First-principles data

[SevenNet-0 (machine-learned potential)] AlInZn₃O₆ [R3m]: mean atomic volume = 12 Å3/atom
[PBE+D3(BJ)] Sb₂SSe₂ [P3m1], at 3 GPa: mean atomic volume = 24 Å3/atom
[DFT-r2SCAN] Ag₂CaGeO₄ [I-42m] (remark: doubtful: it includes the strain energy of another functional's geometry): heat of formation = -1.5 eV/atom
[MACE-MPA-0 (machine-learned potential)] Al₂YLaO₆ [R32], biaxial ε∥ = -2%, (10-10) plane: mean atomic volume = 11 Å3/atom
[PET-MAD-S 1.6 (machine-learned potential)] PbSr [Cmcm]: mean atomic volume = 37 Å3/atom [experimental value: volume 35.66 Å³/atom (diffraction)]
[DFT-PBEsol] ordered Ba₀.₅Sr₀.₅TiO₃ [Pmm2], under uniaxial strain of +2.4% in the [001] direction, other dimensions fixed (remark: doubtful): hole effective mass (harmonic mean over directions) = 1.213 mₑ
[PBE+D3(BJ)] ordered HgS₀.₅Se₀.₅ [R3m], keeping the Cd₂SSe lattice: theoretical energy band gap = 0.0 eV
[r2SCAN+rVV10] Fe₂BiLaO₆ [R3] (remark: doubtful: it includes the strain energy of another functional's geometry): heat of formation = -2.1 eV/atom
[WC] titanium(IV) selenide, two-dimensional structure (remark: doubtful): DOS within ~0.2 eV of EF = 0.255 states/eV per atom
[MACE-MPA-0 (machine-learned potential)] ordered Ge₀.₅Si₀.₅O₂ [Cm], Cm chemical order, 50% hetero-pairs: mean atomic volume = 19 Å3/atom
[DFT-PBEsol] ordered InAl₀.₅Ga₀.₅S₃ [P1]: lattice parameter a = 6.669 Å, unit cell dimension b = 6.681 Å, length of lattice vector c = 7.191 Å, calculated density = 3.625 g/cm3, mean NN distance = 2.278 Å
[vdW-DF-cx] BiPd₂Y₂Sb [R3m] (remark: doubtful: it includes the strain energy of another functional's geometry): heat of formation = -1.0 eV/atom
[LAK] praseodymium sesquioxide [P-3m1]: largest atomic spin magnetic moment = 1.836 μB
[HSE06@PBE] zinc-blende ZnS [F-43m], biaxial ε∥ = -0.5%, (111) plane: theoretical smallest direct gap = 3.426 eV [experimental value: unstrained ZnS (sphalerite, F-43m): band gap 3.54 eV (298 K)]
[DFT-PBE] rock-salt lithium iodide, biaxial ε∥ = -1%, (001) plane: theoretical smallest direct gap = 4.524 eV [experimental value: unstrained LiI (rock salt, Fm-3m): band gap 6.1 eV (mostly low-temperature values)]
[PBE+D3(BJ)] InGa7Se8 [P3m1], +3.6% shear strain between [1-100] and [0001]: average electron effective mass = 0.10 mₑ
[PET-OMAD-S (machine-learned potential)] In2GaBi3 [P3m1]: mean atomic volume = 36 Å3/atom
[DFT-PBEsol] Th2MnN3 [C2/m]: total magnetic moment per atom = 0.0 μB per atom
[DFT-PBEsol] GeSSe [C2], C2 order: calculated density = 4.047 g/cm3, mean NN distance = 2.294 Å, lattice parameter a = 8.073 Å, unit cell dimension b = 9.267 Å, length of lattice vector c = 8.057 Å, β angle of the conventional unit cell = 90.05 deg [experimental value: GeSSe (α): density 4 g/cm³]
[DFT-PBE] Ti₃SrBa₂O₉ [P4/mmm], +1% strain applied along the [001] axis: ΔE vs. the undeformed cell = 0.920 meV per atom, uniaxial stress (+ tensile, − compressive) = 2.267 GPa
[DFT-PBEsol] InMgS₂I [P2/m]: heat of formation = -0.7 eV/atom
[DFT-r2SCAN] ordered Na₀.₅Li₀.₅YTe₂ [Cm]: heat of formation = -1.5 eV/atom
[DFT-PBEsol] ordered Hf₀.₅Ti₀.₅Se₃, two-dimensional structure (remark: doubtful): vacuum work function = 5.1 eV
[DFT-PBE] SbB₇N₈ [Amm2], keeping the AlB₇N₈ lattice (remark: doubtful): DOS within ~0.4 eV of EF = 0.200 states/eV per atom